Computed values

At the r²SCAN level, VZr4CN4 (I4mm, #107) shows a net moment of 0.22 μB/atom.
According to PBEsol, Co3Fe2Mn2 (Imm2, #44) (remark: doubtful) has a net moment of 0.52 μB/atom.
At the r²SCAN level, IrFe2(001) surface (Cmcm, #63) (6.0 Å slab) (remark: not the ground state) shows a net moment of 2.12 μB/atom.
According to r²SCAN, Pt2GdSi2(100) surface (P4/nmm, #129) (6.3 Å slab) has a net moment of 1.49 μB/atom.
According to PBEsol, Ni5CuAg2Ru4 (Cm, #8) has a net moment of 0.36 μB/atom.
At the BEEF-vdW level, wolframite-type MoNiO4 (remark: not the ground state) shows a net moment of 0.33 μB/atom.
According to r2SCAN+SOC, the (110) surface of Co2Pt3 (I4/mmm) (3.8 Å film) has a net moment of 1.15 μB/atom.
According to PBEsol+SOC, the (110) surface of Ni5Cu (P4/mmm) (3.5 Å film) has a net moment of 0.55 μB/atom.
At the HISS level, VZr2Se6 (R-3, #148) shows a net moment of 0.11 μB/atom.
According to HSE06, a thin (110)-oriented layer of RhIrW2 (~8 Å thick, outermost Rh replaced by Co) has a net moment of 0.10 μB/atom.
According to PBEsol, Co5Ta(100) surface (Cmmm, #65) (3.6 Å slab) has a net moment of 0.96 μB/atom.
At the HSE03 level, VRb2F2Br4(101) surface (I4/mmm, #139) (11.6 Å slab) shows a net moment of 0.11 μB/atom.
According to PBEsol, a (0001) film of Mn2Bi3 (about 9 Å thick) has a net moment of 1.29 μB/atom.
At the r²SCAN level, a thin (001)-oriented layer of Fe2NiSe4 (~10 Å thick, outermost Se replaced by Te) (remark: doubtful) shows a net moment of 0.65 μB/atom.
At the PBEsol level, MnV2Ti2(110) surface (I4/mmm, #139) (4.3 Å slab) shows a net moment of 0.39 μB/atom.
According to PBEsol, Ni4PtCo5Fe2 (P-1, #2) has a net moment of 1.35 μB/atom.
According to HSEsol, Cu3Ni7(100) surface (C2/m, #12) (12.3 Å slab) has a net moment of 0.56 μB/atom.
At the HSE06 level, a thin (100)-oriented layer of MnSrSi (approximately 10 Å thick, indexed in the unit cell of the ordered structure) shows a net moment of 1.07 μB/atom.
At the r²SCAN level, Ba2IrCuO6 (I4/m) (remark: doubtful) shows a net moment of 0.28 μB/atom.
At the HISS level, rhombohedral NdOF (R-3m, #166) shows a net moment of 1.00 μB/atom.
At the r²SCAN level, GaNiFeMn (F-43m, #216) shows a net moment of 1.03 μB/atom. As measured, it has a saturation moment per atom of 0.8625 μB (5 K, SQUID magnetometry).
At the HISS level, Ni3Pt(10-10) surface (R-3m, #166) (6.0 Å slab) shows a net moment of 0.85 μB/atom.
According to HSE06, CrPdAgAu (Pmmm) has a net moment of 1.12 μB/atom.
At the HSE06 level, Sn2V(0001) surface (P6422, #181) (7.3 Å slab) shows a net moment of 0.95 μB/atom.